Calculated properties

DFT-PBEsol run on SnPtO4 (space group I41md, #109) finished: volume per atom = 11.5 Å³ per atom
BEEF-vdW run on ZrNiZnAl (space group P-3m1, #164) finished: volume per atom = 16.0 Å³ per atom
DFT-r2SCAN run on K4SiGeP4 (space group I222, #23), uniaxial strain ε = -2% along [001] finished: volume per atom = 27.5 Å³ per atom
PET-MAD-S 1.6 (machine-learned potential) run on Mg2ZnAs2 (space group P3m1), -1.5% biaxial strain in the (0001) plane finished: volume per atom = 19.7 Å³ per atom
BEEF-vdW run on Pd2Ni4AgAuSn4 (space group Immm, #71) finished: volume per atom = 18.8 Å³ per atom
rVV10 run on P2S (space group P21/m, #11) finished: volume per atom = 20.8 Å³ per atom
Stillinger-Weber (force field) run on Zn5S3SeTe (space group R3m, #160) finished: volume per atom = 22.3 Å³ per atom
DFT-PBEsol run on LiGaGe-type LiZnSb finished: volume per atom = 19.8 Å³ per atom
rMS-RPBEl run on MnGa4 (space group Im-3m) finished: volume per atom = 17.3 Å³ per atom
MS-B86bl run on CaCd2Ag2 (space group I4/mmm, #139) finished: volume per atom = 23.9 Å³ per atom
DFT-PBEsol run on Sr2CoRuFe2Si4 (space group C222, #21) finished: volume per atom = 16.5 Å³ per atom
DFT-r2SCAN run on rock-salt InP (space group Fm-3m, #225) finished: volume per atom = 20.7 Å³ per atom [measured: InP (F-43m): volume 25.41 Å³/atom (diffraction)]
PET-OMat-S (machine-learned potential) run on MnPtCu2 (space group I4/mmm, #139), uniaxial strain ε = +3% along [110] finished: volume per atom = 13.5 Å³ per atom
SCAN run on ScNi4In (space group F-43m, #216) finished: volume per atom = 13.1 Å³ per atom
DFT-HSE06 run on Mo2AsP (space group Imm2, #44) finished: volume per atom = 15.0 Å³ per atom
DFT-PBEsol run on Cu3Sc3SiSe8 (space group P-4, #81), (001) biaxial strain, ε = -3.6% finished: volume per atom = 23.3 Å³ per atom
DFT-PBEsol run on B2NP (space group I-42d, #122), external pressure of 1.5 GPa finished: volume per atom = 8.4 Å³ per atom
DFT-r2SCAN run on Ta (space group Im-3m, #229), uniaxial strain ε = -1.2% along [111] finished: volume per atom = 18.0 Å³ per atom [measured: unstrained Ta (Im-3m): volume 18.01 Å³/atom (diffraction)]
SevenNet-0 (machine-learned potential) run on Li3AgGe2O6 (space group P21, #4) finished: volume per atom = 12.4 Å³ per atom
DFT-PBEsol run on YPt2Li (space group I4/mmm, #139) finished: volume per atom = 17.0 Å³ per atom
MS-B86bl run on K2SrMgBi2 (space group P-4m2, #115) finished: volume per atom = 41.4 Å³ per atom
DFT-PBEsol run on Ga3Al3P4Bi2 (space group Pmm2, #25) finished: volume per atom = 23.5 Å³ per atom
r²SCAN+D3(BJ) run on LaYGeMoO8 (space group I-4, #82) finished: volume per atom = 12.7 Å³ per atom
AM05 run on Zr2AuCu (space group P4/mmm, #123) finished: volume per atom = 18.0 Å³ per atom
DFT-r2SCAN run on Na2CuPS4 (space group I-42m, #121) finished: volume per atom = 21.6 Å³ per atom
DFT-PBEsol run on LiAgHgSiSe3Te (space group P1, #1) finished: volume per atom = 25.5 Å³ per atom
WC run on cubic double perovskite Cs2KInCl6 finished: volume per atom = 32.5 Å³ per atom
MACE-MPA-0 (machine-learned potential) run on Sc2S3 (space group R-3), at 0.5 GPa finished: volume per atom = 21.6 Å³ per atom
DFT-PBEsol run on Cs2Sn2Br4ClI (space group Amm2, #38) finished: volume per atom = 38.2 Å³ per atom
DFT-r2SCAN run on YSc2GaN4 (space group Cmmm, #65), (001) biaxial strain, ε = -0.8% finished: volume per atom = 11.6 Å³ per atom
PET-OMat-S (machine-learned potential) run on Ba2CuSeO6 (space group Fm-3m, #225) finished: volume per atom = 13.3 Å³ per atom
DFT-r2SCAN run on NaAgCdSiO4 (space group I-4) finished: volume per atom = 13.8 Å³ per atom